DFT results

| Crystal | Symmetry | Case | Functional | Theoretical band gap [eV] | experimental value |
|---|---|---|---|---|---|
| Rb2KAlP2 (rubidium potassium aluminum phosphide) | Ibam | - | DFT-HSE06 | 1.64 | - |
| PbLu2Se4 (lead lutetium selenide) | C2/m | - | DFT-HSE06 | 2.62 | - |
| Li8MgGe (lithium magnesium germanide) | I41/a | no spin | DFT-PBE | 0.00 | - |
| BF3 | P3121 | - | DFT-HSE06 | 10.62 | - |
| MgAl2Si2C4 | P-3m1 | - | DFT-HSE06 | 2.95 | - |
| Ba2BeF6 (barium beryllium fluoride) | I4/mmm | - | r²SCAN0 | 10.70 | - |
| Be2GaPTe2 | P3m1 | - | DFT-HSE06 | 1.45 | - |
| CaCdO2 (calcium cadmium oxide) | P63/mmc | - | r²SCANh | 3.22 | Cd0.5Ca0.5O (alloy, Fm-3m): optical gap = 2.83 eV |
| ordered Hg0.5Cd0.5F2 | Pmc21 | - | DFT-HSE06 | 3.47 | - |
| CuB5Se4 | I-4 | - | DFT-HSE06 | 1.98 | - |
| Li3Tl3Br10 | P-1 | - | DFT-HSE06 | 2.52 | - |
| Hg2OF2 | C2/m | - | DFT-r2SCAN | 0.78 | - |
| ScNbN2 (scandium niobium nitride) | R3m | - | DFT-HSE06 | 0.58 | - |
| HgTiO3 | R3c | - | DFT-HSE06 | 2.79 | - |
| Ra2LaPaO6 | R-3 | - | DFT-HSE06 | 5.26 | - |
| Cs2NaTaTe4 (cesium sodium tantalum telluride) | C2 | - | DFT-HSE06 | 2.12 | - |
| TlNiCoS2 (thallium nickel cobalt sulfide) | I-4m2 | - | DFT-r2SCAN | 0.00 | - |
| Rb2CoS3 | C2/m | - | DFT-r2SCAN | 0.51 | - |
| SrHgCdF6 (strontium mercury cadmium fluoride) | P-6 | - | DFT-HSE06 | 4.66 | - |
| CsB2F7 | Cm | - | DFT-HSE06 | 9.95 | - |
| intermetallic KAuSn2 | I-42m | - | DFT-HSE06 | 0.67 | - |
| Rb4AuI3 (rubidium gold iodide) | I4/mmm | - | DFT-HSE06 | 4.16 | - |
| BiOI | R-3m | - | DD-r²SCANH with spin-orbit coupling | 1.95 | BiOI (P4/nmm): band gap = 1.89 eV (298 K, indirect, optical absorption) |
| HgHf(BO3)2 | P1 | - | r²SCANh | 3.42 | - |